When V2Si2O9 in P-3m1 is calculated with r2SCAN, the density is 2.35 g/cm³, the energy above competing phases is 51 meV/atom and the cohesive energy is 6.08 eV/atom.
We ran r2SCAN+rVV10 on SrOsO5 in #57 and found that its net moment is 0.00 μB/atom.
We ran optB86b-vdW on KGeI3 (potassium germanium iodide) in #148 and found that its volume is 41.5 Å³/atom.
When the B-doped Al Σ5(310) grain boundary is calculated with PBE, the boundary energy is 0.040 J/m², the work of separation is 1.77 J/m², the segregation energy of the least bound solute is -0.720 eV and the boundary expansion is 0.693 Å.
When Tb2Rh3Si5 in #15 is calculated with r2SCAN, the energy of formation is -1.04 eV/atom.
When the (100) surface of PrIr2P2 in P4/nmm is calculated with learned potential, on a structure that it relaxed and DFT didn't, the adsorption energy of H by a learned potential, which relaxed the structure is -0.68 eV, the adsorption energy of CH3 by a learned potential, which relaxed the structure is 0.06 eV and the adsorption energy of H less that of CH3 by a learned potential, which relaxed the structure is -0.74 eV.
We ran r2SCAN+rVV10 on delafossite CuAlO2 in R-3m and found that its volume is 9.8 Å³/atom. As measured, it has a volume of 10.04 Å³/atom (diffraction).
We ran r2SCAN+rVV10 on BeAl2O4 (beryllium aluminum oxide) in #227 and found that its energy of formation is -3.23 eV/atom. Experiment gives BeAl2O4 (Pnma) a formation enthalpy of -2301 kJ/mol, or -3.407 eV/atom (298 K, Kubaschewski's thermochemical tables).